DFT results

crystal  symmetry  system  theory  remark  result  measured
MoSi3C4  P3m1  neutral Mo vacancy, 32-site supercell, all Δμ = 0 relative to the elemental phases  LAK  doubtful: it includes the strain energy of another functional's geometry  E_form 1.8 eV  -
GaAl2PAs2  Imm2  (010) slab, 18.0 Å thin film  HSE06@PBE  -  electron affinity (EA) 4.0 eV  -
MnP-type nickel monosilicide  Pnma  (001) slab, 5.5 Å thin film  PBE  doubtful: it includes the strain energy of another functional's geometry  γ_surf 2.0 J/m²  -
Cd4Hg2S5Se  Cm  Te substitutional on S (site 1 of 5), 1/15 substitution  AM05  -  calculated largest energy gap near the Fermi level 0.346 eV; calculated gap between the highest occupied and lowest unoccupied levels 0.346 eV  -
HZO (HfZrO4)  P-421m  neutral Zr vacancy, 24 atoms per supercell  LDA  doubtful: the moment doesn't fit the electron count, so bands are partly filled on this k-mesh  total magnetization of the cell 2.458 Bohr magnetons; largest local spin magnetic moment μ_spin 0.630 Bohr magnetons  -
21R-silicon carbide  R3m  Al substitutional on Si (site 7 of 7), doped with 14.3% aluminum  PBEsol  -  lattice parameter a 3.083 Å; cell length c 53.92 Å; ⟨d⟩ from the doped site to its 4 NNs 1.994 Å; ΔV/V (per-atom volumes) 2.310 %  -
Cs2MnS2 (cesium manganese sulfide)  Ibam  -  MACE-MPA-0 (machine-learned potential)  -  ΔHf -1.0 eV atom⁻¹  -
Ba-La-Bi compound BaLaBi  Imm2  (010) slab, 5.2 Å thin film  PET-OMAD-S (machine-learned potential)  -  γ_surf 0.3 J/m²  -
Sb2Se2Te  R3m  free-standing 2D crystal, 2-layer stack  r2SCAN+D3(BJ)  doubtful  electron affinity (EA) 5.1 eV  -
MgSnCdZnO4  Pmmm  -  MACE-MPA-0 (machine-learned potential)  -  bulk modulus B 119 GPa  -
HfTiCSi  Pmc21  (010) surface, 4.8 Å film  LDA  -  E_vac − EF 4.4 eV  -
Sc6FeSb2 (scandium iron antimonide)  P-62m  Sn substitutional on Sb, 1/6 substitution  PBEsol  -  lattice parameter a 7.561 Å; cell length c 3.847 Å; ⟨d⟩ from the doped site to its 9 NNs 3.006 Å; ΔV/V (per-atom volumes) 0.198 %  -
Nb2CN  Pmmn  neutral C interstitial, 32-atom cell  r2SCAN  -  electronic density of states near the Fermi level (within about 0.4 eV) 0.367 states/eV per atom  -
Cu-Ni-Sn compound Cu2NiSn  Cmcm  -  PBEsol  -  electronic density of states near the Fermi level (within about 0.2 eV) 0.449 states/eV per atom  -
antimony telluride (Sb2Te3)  R-3m  -  PBE+D3  -  volume 33 Å³/atom  volume 31.24 Å³/atom (diffraction)
titanium dioxide (anatase)  -  (100) slab, 5.7 Å thin film  PBE  -  γ_surf 0.6 J/m²  TiO2 (anatase, I41/amd): mean surface energy 0.74 J/m² (anhydrous surface)